First-principles data

FeCrO4H2 (space group R3m) by r2SCAN+rVV10 → largest atom-resolved magnetic moment 3.84 μ_B, spontaneous magnetization 0.00 T, E(lowest non-FM order) − E(FM) -36 meV per magnetic atom
Bi4AsO4Te (space group Cmmm) by DFT (r2SCAN) → largest atom-resolved magnetic moment 0.19 μ_B, spontaneous magnetization 0.02 T, absolute spin polarisation at the Fermi level 21 %
OsFePb2O6 (space group Imma) by hybrid DFT (HSE06) (remark: the magnetic order is undecided) → largest atom-resolved magnetic moment 3.95 μ_B, spontaneous magnetization 0.00 T, E(lowest non-FM order) − E(FM) -30 meV per magnetic atom
MnTcB2 (space group I41md) by DFT (r2SCAN) → largest atom-resolved magnetic moment 2.67 μ_B, spontaneous magnetization 0.00 T, absolute spin polarisation at the Fermi level 0.00 %, E(lowest non-FM order) − E(FM) -40 meV per magnetic atom
Cs4VSe4 (space group P-421c) by DFT (r2SCAN) (remark: the magnetic order is undecided) → largest atom-resolved magnetic moment 1.01 μ_B, spontaneous magnetization 0.03 T, E(lowest non-FM order) − E(FM) 1 meV per magnetic atom
CoSeO4·H2O (space group C2/c) by r2SCAN+U → largest atom-resolved magnetic moment 2.62 μ_B, spontaneous magnetization 0.00 T, E(lowest non-FM order) − E(FM) -6 meV per magnetic atom
CoFe2 (space group Cmcm) by DFT (r2SCAN) → largest atom-resolved magnetic moment 3.00 μ_B, spontaneous magnetization 2.49 T, absolute spin polarisation at the Fermi level 24 %, E(lowest non-FM order) − E(FM) 174 meV per magnetic atom; vs measured: CoFe2 (phase not stated): saturation magnetisation = 2.43 T (298 K, saturation induction, approximate composition)
Mo2U2C3 (space group C2/m) by DFT (r2SCAN) → largest atom-resolved magnetic moment 1.36 μ_B, spontaneous magnetization 0.00 T, absolute spin polarisation at the Fermi level 0.00 %, E(lowest non-FM order) − E(FM) -21 meV per magnetic atom
Fe6Ti6H (space group P4/mmm) by DFT (r2SCAN) → largest atom-resolved magnetic moment 2.03 μ_B, spontaneous magnetization 0.26 T, absolute spin polarisation at the Fermi level 1 %
Mo3AlO8 (space group P-1) by DFT (r2SCAN) → largest atom-resolved magnetic moment 0.28 μ_B, spontaneous magnetization 0.00 T, absolute spin polarisation at the Fermi level 0.00 %, E(lowest non-FM order) − E(FM) -4 meV per magnetic atom
BaFe2N2 (space group Cmmm) by DFT (r2SCAN) → largest atom-resolved magnetic moment 2.29 μ_B, spontaneous magnetization 0.00 T, E(lowest non-FM order) − E(FM) -211 meV per magnetic atom
VCuAgO4 (space group Pnma) by r2SCAN+U → largest atom-resolved magnetic moment 0.70 μ_B, spontaneous magnetization 0.00 T, E(lowest non-FM order) − E(FM) -16 meV per magnetic atom; vs measured: ordered moment = 0.13 μB (for Cu, 0.13 K, neutron powder diffraction)
GdYN2 (space group R-3m) by DFT (r2SCAN) (remark: the magnetic order is undecided) → largest atom-resolved magnetic moment 6.92 μ_B, spontaneous magnetization 1.36 T, E(lowest non-FM order) − E(FM) 0.0 meV per magnetic atom
Fe4CsTe4 (space group C2/m) by DFT (r2SCAN) → largest atom-resolved magnetic moment 3.10 μ_B, spontaneous magnetization 0.00 T, absolute spin polarisation at the Fermi level 0.00 %, E(lowest non-FM order) − E(FM) -138 meV per magnetic atom
ordered CoGa0.5Al0.5 (space group Fm-3m) by DFT (r2SCAN) → largest atom-resolved magnetic moment 0.70 μ_B, spontaneous magnetization 0.00 T, absolute spin polarisation at the Fermi level 0.00 %, E(lowest non-FM order) − E(FM) -32 meV per magnetic atom
U2Pa2C3 (space group C2/m) by DFT (r2SCAN) → largest atom-resolved magnetic moment 1.32 μ_B, spontaneous magnetization 0.00 T, absolute spin polarisation at the Fermi level 0.00 %, E(lowest non-FM order) − E(FM) -59 meV per magnetic atom
SiO2 (space group P21) by DFT (r2SCAN) → largest atom-resolved magnetic moment 1.73 μ_B, spontaneous magnetization 0.30 T, E(lowest non-FM order) − E(FM) 4 meV per magnetic atom
Mn7Co3O11 (space group P1) by r2SCAN+U → largest atom-resolved magnetic moment 4.17 μ_B, spontaneous magnetization 0.10 T, E(lowest non-FM order) − E(FM) -50 meV per magnetic atom
TiCrSbO6 (space group P2/c) by r2SCAN+U → largest atom-resolved magnetic moment 2.33 μ_B, spontaneous magnetization 0.00 T, E(lowest non-FM order) − E(FM) -56 meV per magnetic atom
columbite-type V2NiO6 by r2SCAN+U (remark: the magnetic order is undecided) → largest atom-resolved magnetic moment 1.67 μ_B, spontaneous magnetization 0.26 T, E(lowest non-FM order) − E(FM) 0.0 meV per magnetic atom
Sc3HfN4 (space group P63/mmc) by DFT (r2SCAN) (remark: the magnetic order is undecided) → largest atom-resolved magnetic moment 0.11 μ_B, spontaneous magnetization 0.05 T, absolute spin polarisation at the Fermi level 8 %
Ta6CoZnCu8O24 (space group R3) by DFT (r2SCAN) → largest atom-resolved magnetic moment 2.60 μ_B, spontaneous magnetization 0.00 T, E(lowest non-FM order) − E(FM) -1 meV per magnetic atom
MoF4 (space group I4/mmm) by r2SCAN+U+rVV10 → largest atom-resolved magnetic moment 1.03 μ_B, spontaneous magnetization 0.00 T, E(lowest non-FM order) − E(FM) -35 meV per magnetic atom
low-temperature phase BiMn (space group P63/mmc) by DFT (r2SCAN) → largest atom-resolved magnetic moment 4.13 μ_B, spontaneous magnetization 0.95 T, absolute spin polarisation at the Fermi level 24 %, E(lowest non-FM order) − E(FM) 98 meV per magnetic atom; vs measured: ordered moment = 4 μB (low-temperature phase, NiAs type, for Mn, 10 K, neutron diffraction), saturation magnetisation = 0.78 T (298 K)
Mn3LiGe2Te6 (space group C2/m) by DFT (r2SCAN) → largest atom-resolved magnetic moment 4.39 μ_B, spontaneous magnetization 0.54 T, absolute spin polarisation at the Fermi level 100 %, E(lowest non-FM order) − E(FM) 35 meV per magnetic atom
Mn2Co3Si2 (space group Immm) by DFT (r2SCAN) → largest atom-resolved magnetic moment 3.20 μ_B, spontaneous magnetization 1.17 T, absolute spin polarisation at the Fermi level 4 %, E(lowest non-FM order) − E(FM) 26 meV per magnetic atom
Cs3MnBr5 (space group I4/mcm) by r2SCAN+U+rVV10 (remark: the magnetic order is undecided) → largest atom-resolved magnetic moment 4.40 μ_B, spontaneous magnetization 0.17 T, E(lowest non-FM order) − E(FM) 0.0 meV per magnetic atom
Tl2Ru2O7 (space group Fd-3m) by DFT (r2SCAN) (remark: the magnetic order is undecided) → largest atom-resolved magnetic moment 1.11 μ_B, spontaneous magnetization 0.00 T
Zr2N (space group P-3m1) by DFT (r2SCAN) (remark: the magnetic order is undecided) → largest atom-resolved magnetic moment 0.08 μ_B, spontaneous magnetization 0.13 T, absolute spin polarisation at the Fermi level 41 %
YFeB4 (space group Pbam) by DFT (r2SCAN) (remark: the magnetic order is undecided) → largest atom-resolved magnetic moment 1.62 μ_B, spontaneous magnetization 0.00 T, absolute spin polarisation at the Fermi level 0.00 %, E(lowest non-FM order) − E(FM) 0.0 meV per magnetic atom
RuCrCa2O6 (space group P21/c) by r2SCAN+U → largest atom-resolved magnetic moment 2.27 μ_B, spontaneous magnetization 0.00 T, E(lowest non-FM order) − E(FM) -157 meV per magnetic atom
Fe4MnSc (space group F-43m) by DFT (r2SCAN) → largest atom-resolved magnetic moment 3.84 μ_B, spontaneous magnetization 1.80 T, absolute spin polarisation at the Fermi level 74 %, E(lowest non-FM order) − E(FM) 44 meV per magnetic atom